Simulation summary

Q: What does PET-OMat-S (machine-learned potential) give for rhombohedral BaCu4P2 in R-3m (-1% biaxial strain in the (0001) plane)?
A: The E(ε) − E(0) is 2.105 meV/atom and the mean biaxial stress (tension positive) is -1.797 GPa.

Q: What does vdW-DF3-opt2 give for As in Pm-3m?
A: The volume per atom is 20.0 Å³ per atom.
Experiment gives As (R-3m) a volume of 21.53 Å³/atom (diffraction).

Task: estimate the PBEsol result for Ti2ZnGa3 in Cmmm (remark: without LO-TO splitting).
Answer: highest phonon wavenumber at q = 0 (without LO–TO splitting) 300 cm-1

Q: What does r2SCAN+D3(BJ)-ATM give for orthorhombic C2N2S2Se in Pnma (+3.6% biaxial strain in the (001) plane, other dimensions held)?
A: The hole effective mass mh* harmonically averaged over directions is 2.700 m0, the E(ε) − E(0) is 3.798 meV/atom and the mean biaxial stress (tension positive) is 0.786 GPa.

Task: estimate the PET-OMat-S (machine-learned potential) result for Gd2Ni8AlGe in Immm.
Answer: bulk modulus B 134 GPa

Task: estimate the mTASK result for Ba2TlNbO6 in C2/m.
Answer: average electron effective mass 0.29 m0

Task: estimate the r2SCAN+D3(BJ)-ATM result for TiNb3S4Se4 in P3m1 (at 4.5 GPa).
Answer: magnetization M 0.21 Bohr magnetons per atom

Task: estimate the r²SCAN result for orthorhombic Ta4VW in Pmmm.
Answer: a-axis lattice constant 3.225 Å, lattice constant b 6.454 Å, lattice constant c 9.757 Å, crystallographic density Dx 15.67 g/cm3 and average nearest-neighbor distance 2.774 Å

Q: What does r²SCAN give for tetragonal Ta3Ni4 in I4/mmm (+2% uniaxial strain along [100])?
A: The lattice constant c is 19.33 Å, the crystallographic density Dx is 13.40 g/cm3, the average nearest-neighbor distance is 2.583 Å, the minimum distance from Ta to its nearest neighbors is 2.582 Å, the longest Ta bond length in the first coordination shell is 3.207 Å and the average transverse strain is -0.752 %.

Task: estimate the HSE06 result for orthorhombic LaYNi4Si4 in Cmmm.
Answer: computed electronic band gap 0.00 eV

Task: estimate the LDA result for tetragonal TiRhCoIn in I-4m2.
Answer: magnetization M 0.00 Bohr magnetons per atom

Task: estimate the LDA result for triclinic C10H2F4O2Se in P-1.
Answer: computed electronic band gap 2.53 eV

Task: estimate the r2SCAN+rVV10 result for monoclinic TiPtSe2Te2 in Cm (on the lattice of ZrPtSe2Te2).
Answer: average nearest-neighbor distance 2.563 Å and mean Ti-site bond distance (CN = 8) 2.837 Å

Q: What does r²SCAN give for CoNi3Si2 in P-6m2?
A: The formation energy is -0.42 eV per atom.

Q: What does LDA+U give for tetragonal Gd2MnIr4As3 in P-4m2?
A: The density of states N(E) averaged over approximately EF ± 0.2 eV is 0.482 states/eV per atom, the spin polarization ratio near the Fermi energy is 17.26 % and the largest single-site spin moment (m_max) is 6.906 Bohr magnetons.

Q: What does HSE06 give for tetragonal BaLuTe2H in P4/mmm (remark: doubtful: the differences between the cells may be largely numerical noise or rounding)?
A: The bulk modulus B is 45 GPa.